{"formula": "Ba2MgAsP", "sg": "Cmc21", "xc": "Boltzmann equation in r2SCAN+rVV10", "coherence fraction κC/(κP + κC) at 300 K from r2SCAN BTE calculations [%]": 3.52, "κL,max/κL,min (r2SCAN+vdW, 300 K)": 2, "lattice thermal conductivity along the least conductive direction at 300 K (dispersion-corrected r2SCAN) [W/mK]": 1.54, "mode-averaged phonon linewidth normalized by frequency at 300 K in r2SCAN with van der Waals corrections [%]": 1.8, "average κL at 300 K (BTE, r2SCAN) [W/mK]": 2.31}
{"formula": "Pt2GaAsS2", "sg": "P2_1, No. 4", "xc": "hybrid DFT (HSE06)", "calculated min. direct gap [eV]": 0.84, "ρ [g/cc]": 9.77, "decomposition energy ΔEd (compound minus competing phases) [meV atom⁻¹]": 60}
{"formula": "In2Ga2GeO5N2", "sg": "P6_3mc, No. 186", "xc": "hybrid DFT (HSE06)", "calculated min. direct gap [eV]": 2.54, "calculated band gap in the presence of spin-orbit coupling [eV]": 2.53}
{"formula": "Ta2Nb6B", "sg": "Cmcm", "case": "(041) surface", "xc": "DFT (r2SCAN)", "work function [eV]": 3.7}
{"formula": "beryllium diiodide (BeI2)", "sg": "Ibam, No. 72", "case": "(010)-oriented surface", "xc": "r2SCAN+rVV10", "specific surface energy [J m-2]": 0.1}
{"formula": "PbWSiN4", "sg": "P6_3, No. 173", "xc": "DFT (r2SCAN)", "heat of formation [eV per atom]": -0.5}
{"formula": "cadmium zinc phosphide CdZnP4", "sg": "Pc, No. 7", "xc": "DFT (r2SCAN)", "V/N [A^3/atom]": 21}
{"formula": "Ba2Zn intermetallic", "sg": "I4/mmm, No. 139", "xc": "rev-vdW-DF2", "magnetization M [μB/atom]": 0.0}
{"formula": "NdCrOSeS", "sg": "C2/m", "xc": "hybrid DFT (HSE06)", "remark": "4f levels left out", "calculated min. direct gap [eV]": 1.83}
{"formula": "beta1-NiZn", "case": "(201)-oriented surface, without spin polarization", "xc": "DFT (r2SCAN)", "specific surface energy [J m-2]": 1.9}
{"formula": "zinc aluminum tin antimonide ZnAl2SnSb4", "sg": "I-42m, No. 121", "case": "temperature: 300", "xc": "Boltzmann equation in r2SCAN", "average κL at 300 K (BTE, r2SCAN) [W/mK]": 20.69, "lattice contribution to the thermal conductivity along the least conducting axis at 300 K, calculated by solving the BTE with the r²SCAN functional [W/mK]": 19.21, "ratio of maximum to minimum directional lattice thermal conductivity at 300 K from the Boltzmann transport equation with the r2SCAN functional": 1.12, "average phonon broadening relative to mode frequency at 300 K from the BTE with the r2SCAN functional [%]": 0.50, "coherence fraction κC/(κP + κC) at 300 K from r2SCAN BTE calculations [%]": 0.35}
{"formula": "CuInSeS", "sg": "Pmm2, No. 25", "xc": "DFT (r2SCAN)", "ρ [g/cc]": 5.26, "decomposition energy ΔEd (compound minus competing phases) [meV atom⁻¹]": 7, "cohesive energy [eV per atom]": 3.54}
{"formula": "germanium(IV) sulfide (GeS2)", "sg": "P4_2/nmc, No. 137", "xc": "optB86b-vdW", "heat of formation [eV per atom]": -0.3, "experimental value": "GeS2 (P21/c): formation enthalpy -125 kJ/mol, or -0.431 eV per atom (at 298 K, by fluorine bomb calorimetry)"}
{"formula": "RbCdAsTe3", "sg": "Pmn2_1, No. 31", "xc": "DFT (r2SCAN)", "bulk modulus B0 [GPa]": 13}
{"formula": "beryllium gallium aluminum oxide BeGaAlO4", "sg": "Pnma, No. 62", "xc": "hybrid DFT (HSE06)", "calculated energy band gap [eV]": 6.5}
{"formula": "CaSc2BC3", "sg": "Cmcm, No. 63", "xc": "DFT (r2SCAN)", "G [GPa]": 57, "tensile modulus [GPa]": 147}